Simulation summary

formula	symmetry	system	method	remark	result	measured
GaAl<sub>2</sub>P<sub>3</sub>	I-4m2	+2.4% uniaxial strain along [001], other dimensions held	hybrid DFT (HSE06)	-	computed smallest direct gap 2.690 eV	-
CaGa<sub>2</sub>Sb<sub>2</sub>O<sub>7</sub>	R32	-	r2SCAN+D3(BJ)	-	computed smallest direct gap 3.725 eV	-
SnHfO<sub>3</sub>	R3m	-	hybrid DFT (HSE06)	-	computed smallest direct gap 3.739 eV	-
KLuTe<sub>2</sub>	R-3m	on the lattice of KSmTe2	PBEsol+U	-	computed smallest direct gap 2.237 eV	-
CdSiAsP	I2<sub>1</sub>2<sub>1</sub>2<sub>1</sub>	-	DFT (r2SCAN)	-	computed smallest direct gap 1.499 eV	-
orthorhombic tridymite (silicon dioxide)	C222<sub>1</sub>	+2% biaxial strain in the (100) plane, other dimensions held	HISS	-	computed smallest direct gap 8.238 eV	unstrained SiO2 (P42/mnm): optical gap = 8.75 eV (single crystal, 290 K, optical absorption threshold)
As<sub>2</sub>S<sub>3</sub> (arsenic(III) sulfide)	Pnma	-	GW (G₀W₀@r2SCAN)	-	computed smallest direct gap 1.829 eV	As2S3 (phase not stated): smallest direct gap = 2.9 eV (single crystal, optical absorption and reflectivity)
beta-cristobalite AlPO4	F-43m	-	BLYP	-	computed smallest direct gap 5.325 eV	-
Rb2AuI	P4/mmm	on the lattice of Rb2AuBr	DFT (PBEsol)	-	computed smallest direct gap 2.140 eV	-
SrCa<sub>2</sub>SSe<sub>2</sub>	Immm	-	GW (G₀W₀@r2SCAN)	-	computed smallest direct gap 4.462 eV	-
ordered ZnS<sub>0.2</sub>Te<sub>0.8</sub>	R3m	+2.25% shear strain between [11-20] and [0001]	DFT (r2SCAN)	-	computed smallest direct gap 0.959 eV	-
scheelite-type barium tungstate	-	-2% biaxial strain in the (001) plane	DFT (r2SCAN)	-	computed smallest direct gap 5.362 eV	-
In<sub>5</sub>Ga<sub>2</sub>P<sub>7</sub>	R3m	-	PBE0	-	computed smallest direct gap 2.083 eV	-
Ba2ZrTiN4	P4mm	-1.2% biaxial strain in the (001) plane	hybrid DFT (HSE06)	-	computed smallest direct gap 1.961 eV; E<sub>strain</sub> 3.346 meV atom⁻¹; average in-plane stress (tensile positive) -2.648 GPa	-
hexagonal GST-147	P-3m1	+1.6% uniaxial strain along [1-100]	SOGGA	doubtful: the gap is so narrow that the bands may be crossed or inverted	computed smallest direct gap 0.136 eV	-
ScAlO<sub>3</sub> (scandium aluminate)	R-3	on the lattice of GaAlO3	hybrid DFT (HSE06)	-	computed smallest direct gap 6.769 eV	-
K<sub>2</sub>Ag<sub>2</sub>TiSe<sub>4</sub>	C222	-	hybrid DFT (HSE06)	-	computed smallest direct gap 2.362 eV; orientationally averaged effective hole mass (harmonic average) 0.659 m_e	-
La<sub>2</sub>SeO<sub>5</sub>	Aem2	at 2 GPa	r2SCAN+D3(BJ)-ATM	-	computed smallest direct gap 3.849 eV	-
Ga<sub>3</sub>BN<sub>2</sub>P<sub>2</sub>	P-4m2	-	HISS	-	computed smallest direct gap 1.520 eV	-
Cd2Mg2S3Se	Pmm2	-	evGW0@r2SCAN	-	computed smallest direct gap 3.300 eV	-
Sr<sub>3</sub>SeO<sub>6</sub>	R-3	on the lattice of Ba3SeO6	hybrid DFT (HSE06)	-	computed smallest direct gap 3.876 eV	-
ordered Hg<sub>0.25</sub>Zn<sub>0.75</sub>Se	P-43m	-	DD-r2SCANH+SOC	-	computed smallest direct gap 1.668 eV	-
Mg<sub>2</sub>SnSiN<sub>4</sub>	I-42m	-3% uniaxial strain along [100]	hybrid DFT (HSE06)	-	computed smallest direct gap 3.217 eV	-
MgCd<sub>5</sub>S<sub>6</sub>	Cm	-1.2% biaxial strain in the (010) plane	DFT (PBEsol)	-	computed smallest direct gap 1.327 eV	-